Crystal	Symmetry	experiment	Theory	Result
La$_4$SiTe$_2$Se	P2/m, #10	-	r²SCAN+rVV10	average QTAIM atomic volume of La 24.2 Å^3; average QTAIM atomic volume of Si 36.6 Å^3; average QTAIM atomic volume of Te 42.5 Å^3; average QTAIM atomic volume of Se 34.1 Å^3
ScNi3	Pm-3m	-	DFT (r2SCAN)	real part of the dielectric function at 633 nm 0.98; ε$_2$ at 633 nm 38
orthorhombic silver thiocyanate	-	AgSCN (C2/c): density = 3.746 g/cm³	DFT (r2SCAN)	modulus of rigidity (G) 6.3 GPa; tensile modulus 17.1 GPa; Poisson coefficient 0.35; crystal density 3.41 g/cm3; bulk modulus (K) 17.1 GPa; universal elastic anisotropy index 1.8
Bi4SnS7	Cm	-	r²SCAN+rVV10	C46 -2.5 GPa
Co2GaGe	P4/mmm	-	DFT (r2SCAN)	Co-site V$_{zz}$ -1.30 ×10²¹ V/m²; electric field gradient asymmetry η at the cobalt nucleus 0.44; absolute value of the nuclear quadrupole coupling constant of cobalt 13.2 MHz; Co NQR frequency ν$_{NQR}$ (highest line) 2.78 MHz; Ga-site V$_{zz}$ -1.98 ×10²¹ V/m²; electric field gradient asymmetry η at the gallium nucleus 0.00
ReZnSr$_2$O$_6$	I4/m, #87	volume = 12.46 Å³/atom (diffraction)	DFT (r2SCAN)	cell volume per atom 12 Å^3/atom
MoTaCa$_2$O$_6$	P2$_1$/c, #14	-	r²SCAN+U	B$_0$ 174 GPa
YNi3ZnAl	P2/m	-	DFT (r2SCAN)	perceptual lightness L* 81; color coordinate a* -2; b* value 7; CIELAB chroma C* 7
Pa$_2$AgRb$_2$Se$_6$	C2/m, #12	-	r²SCAN+rVV10	electron band mass 8.10 m₀
BiY$_3$O$_7$	P-1, #2	-	DFT (r2SCAN)	average QTAIM atomic volume of Y 12.6 Å^3; average QTAIM atomic volume of Bi 12.8 Å^3; average QTAIM atomic volume of O 14.5 Å^3
Mg14GaSi	P-6m2	-	DFT (r2SCAN)	ρλ along the worst axis 15.2 ×10⁻¹⁶ Ω m²
MoCr$_2$NaF$_8$	C2/m, #12	-	r²SCAN+U	Cr–F nearest-neighbor distance 1.94 angstrom; Mo–F nearest-neighbor distance 2.07 angstrom; Na–F nearest-neighbor distance 2.21 angstrom
TiMnMgS$_4$	Imma, #74	-	DFT (r2SCAN)	average QTAIM atomic volume of Mg 6.5 Å^3; average QTAIM atomic volume of Mn 11.0 Å^3; average QTAIM atomic volume of Ti 9.2 Å^3; average QTAIM atomic volume of S 28.4 Å^3
Ga$_6$Rh$_7$La$_4$	Im-3m, #229	-	DFT (r2SCAN)	ω$_p$ 3.29 eV; root mean square (RMS) electron velocity on the Fermi surface 3.97 ×10⁵ m/s; electrical resistivity times electron MFP 18.9 ×10⁻¹⁶ Ω m²
Zn$_2$Ni$_9$La	P4/mbm, #127	-	DFT (r2SCAN)	La 5d orbital occupancy per atom 2.7; barycentre of the filled part of the La 5d band referenced to the Fermi energy -2.93 eV; La 4f orbital occupancy per atom 0.2; barycentre of the filled part of the La 4f band referenced to the Fermi energy -1.95 eV; Ni 3d orbital occupancy per atom 8.9; barycentre of the filled part of the Ni 3d band referenced to the Fermi energy -2.18 eV
PuBaN$_2$	P6$_3$/mmc, #194	-	DFT (r2SCAN)	magnetic moment on the plutonium atom 3.78 μ_B; magnetic moment on the nitrogen atom -0.20 μ_B
Al$_3$Ag$_2$	P1, #1	-	DFT (r2SCAN)	Ag 4d orbital occupancy per atom 9.7; barycentre of the filled part of the Ag 4d band referenced to the Fermi energy -5.81 eV; Al 3p orbital occupancy per atom 2.3; barycentre of the filled part of the Al 3p band referenced to the Fermi energy -4.32 eV
GaCdSbSe	R3m, #160	-	r²SCAN + SOC	hole-band spin splitting 0.00 meV; conduction-band spin splitting 0.00 meV
Ag$_2$RhLa$_3$	Cmmm, #65	-	DFT (r2SCAN)	reflectance at 450 nm 51 %; reflectance at 550 nm 53 %; reflectance at 633 nm 48 %; reflectance at 650 nm 48 %
Cu$_5$O$_{12}$As$_2$	P-1, #2	-	DFT (r2SCAN)	∂E$_g$/∂p -35.9 meV/GPa; calculated ∂E$_g$/∂(ln V) 2.37 eV; calculated volume deformation potential of the minimum direct band gap 1.99 eV; volume scaling exponent of the magnetic moment 0.21; bulk modulus (K) 66.0 GPa
ZnTeO4	P2/c	-	DFT (r2SCAN)	electron band mass 0.28 m₀
Sn$_4$Au$_3$CaBa$_2$	P-4m2, #115	-	DFT (r2SCAN)	ε$_2$^inter(3 eV) 11; ε$_2$^inter(5 eV) 5.2
CeSi	Pnma	band gap = 0 eV (FeB type, a metal, no gap)	hybrid DFT (HSE06)	calculated band gap 0.0 eV
ZnAuMgSc	F-43m, #216	-	DFT (r2SCAN)	wavelength at the reflectance minimum 470 nm; R at the reflectance dip 32 %